Calculations on the (101) surface of MnSn2 (I4/mcm) (6.2 Å film) with DFT (PBE) yield a DOS within ~0.2 eV of E_F of 0.682 states/eV per atom, an electron spin polarization in an energy window around E_F of -23.96 % and a highest spin magnetic moment among all atomic sites of 3.430 μ_B. Calculations on the (010) surface of Cd₄MgSTe₄ (Cm, #8) (film 4.6 angstroms in thickness) with r2SCAN meta-GGA yield a surface energy of 0.26 J/m². With PBE0@PBE, we obtain for CdZnF4 (Cmmm) a computed E_g^dir of 6.195 eV. Calculations on the (100) surface of MgZn4S5 (I-4) (8.6 Å film) with PBEsol+D3 yield a computed E_g^dir of 1.785 eV. Calculations on Si replacing Ga in CuPt-ordered Ga₀.₅Al₀.₅As (1/7 substitution) with SCAN (remark: doubtful: it includes the strain energy of another functional's geometry) yield an energy of substitution of 1.66 eV. With HSE06 hybrid DFT, we obtain for I replacing S (site 3 of 4) in ordered Hf₀.₅Zr₀.₅S₂ (P-3m1, #164) (1/24 substitution) a computed E_gap (HOMO-LUMO) of 0.000 eV. With DFT (PBE), we obtain for the (100) surface of ordered Sn₀.₅Ge₀.₅O₂ (Cmmm, #65) (film 6.5 angstroms in thickness) an ionization energy of 8.41 eV. Calculations on a sheet of WMoTe4 (Pmma) (2 layers) with rev-vdW-DF2 yield an ionization energy of 4.97 eV. Calculations on hcp Lu with DFT (PBE) yield a volume per atom of 29.2 Å³ per atom. In the lab, Lu (P63/mmc) shows a volume of 29.50 Å³/atom (diffraction). With DFT (PBE), we obtain for the (100) surface of Sc3Al2N5 (C2/m) (17.7 Å film) (remark: doubtful: it includes the strain energy of another functional's geometry) a surface energy of 3.26 J/m². Calculations on Pt₆Si₂Ge (P-6, #174) with DFT (PBEsol) (remark: doubtful: the cell and its end members may not have kept one structure) yield a ΔH_mix relative to Pt₂Si (P-62m) and Pt₂Ge (P-62m) of -8.246 meV per atom. Calculations on B replacing Si (next to 4 Ge) in ordered Si₀.₅Ge₀.₅ (Amm2, #38) (-1.2% (100) biaxial strain ({110} of the parent cubic lattice), 1 out of 16 replaced) with DFT (PBE) yield an energy of substitution of 0.79 eV. Calculations on the (010) surface of IrPtGeSi (Pmc21) (18.2 Å film) with DFT (PBE) yield a work function φ of 4.87 eV. Calculations on ordered In₀.₅Ga₀.₅Se (P6₃mc, #186) with DFT-LDA yield an enthalpy of formation of -0.51 eV/atom. With r2SCAN meta-GGA, we obtain for a two-dimensional structure of Ga₆Te₃SeS₂ a highest Gamma-point phonon wavenumber of the calculated cell of 308.3 cm⁻¹. With DFT (PBEsol), we obtain for a neutral Ti vacancy in VTiC₂ (P4/mmm, #123) (32-atom supercell) an average outward displacement of the defect's nearest neighbors of 0.007 Å and a largest atomic shift in the host crystal of 0.037 Å.